Simulation summary

[PBE+D3(BJ)] CdI2-type PtSe2, at 0.5 GPa (remark: without LO-TO splitting): maximum zone-center phonon frequency (no LO-TO splitting) = 217 cm-1
[DFT-PBEsol] BaAl4 (I4/mmm, tetragonal) (remark: without LO-TO splitting): maximum zone-center phonon frequency (no LO-TO splitting) = 339 cm-1
[PBE+D3(BJ)] ordered GaTe0.25Se0.25S0.5 (P3m1, trigonal), -0.8% biaxial strain in the (0001) plane (remark: without LO-TO splitting): maximum zone-center phonon frequency (no LO-TO splitting) = 334 cm-1
[DFT-PBEsol] ordered Na0.8Li0.2H (I4/mmm, tetragonal) (remark: without LO-TO splitting): maximum zone-center phonon frequency (no LO-TO splitting) = 1098 cm-1
[SevenNet-0 (machine-learned potential)] ScInGa2O6 (P-3m1, trigonal) (remark: without LO-TO splitting): maximum zone-center phonon frequency (no LO-TO splitting) = 642 cm-1
[DFT-PBEsol] GeSb2SeTe3, two-dimensional crystal (remark: without LO-TO splitting): maximum zone-center phonon frequency (no LO-TO splitting) = 187 cm-1
[DFT-PBE] TlO4Cl (F-43m, cubic), +0.75% biaxial strain in the (110) plane (remark: without LO-TO splitting): maximum zone-center phonon frequency (no LO-TO splitting) = 995 cm-1
[RPBE+D3] zinc-blende GaSb (F-43m) (remark: without LO-TO splitting): maximum zone-center phonon frequency (no LO-TO splitting) = 216 cm-1 [lab value: highest zone-centre phonon 225.6 cm⁻¹ (zinc blende, Raman scattering)]